PBEsol run on Zr2CoAs4 (space group P-4m2) finished: electronic density of states near the Fermi level (within about 0.2 eV) = 0.661 states/eV per atom, VRH shear modulus G = 49.04 GPa, Hill-averaged Young's modulus = 130.8 GPa, elastic modulus C11 = 173.9 GPa, elastic modulus C12 = 97.74 GPa, elastic modulus C13 = 116.4 GPa
PBEsol run on Na2In2TeSe3 (space group C2, #5) finished: polycrystalline transverse sound velocity = 1.221 km s⁻¹, Debye temperature from elastic wave velocities = 129.7 K
MACE-MPA-0+D3(BJ) (machine-learned potential) run on magnesium cadmium zinc oxide Mg2CdZnO4 (space group I-42m, #121) (remark: without LO-TO splitting) finished: highest Γ-point phonon frequency = 503 cm-1
PBEsol run on B3 magnesium telluride finished: atomic volume = 33 Å³ per atom; vs experimental value: MgTe (P63mc): volume 33.00 Å³/atom (diffraction)
AM05 run on magnesium silicide Mg5Si (space group P-62m, #189) (remark: doubtful) finished: electronic density of states near the Fermi level (within about 0.2 eV) = 0.400 states/eV per atom
PBEsol run on BaSr2W2O9 (space group R3m) (remark: doubtful: the cell and its end members may not have kept one structure) finished: energy relative to the composition-weighted average of Ba3W2O9 and Sr3W2O9 in their R-3m forms = 3.471 meV atom⁻¹
PET-MAD-S 1.6 (machine-learned potential) run on Hf-Rh-Zn-Al compound HfRh4Zn2Al (space group P4/mmm, #123) finished: atomic volume = 14 Å³ per atom
CAM-B3LYP run on Sc2Se2Te (space group Immm, #71), under 4 GPa finished: calculated band gap = 3.5 eV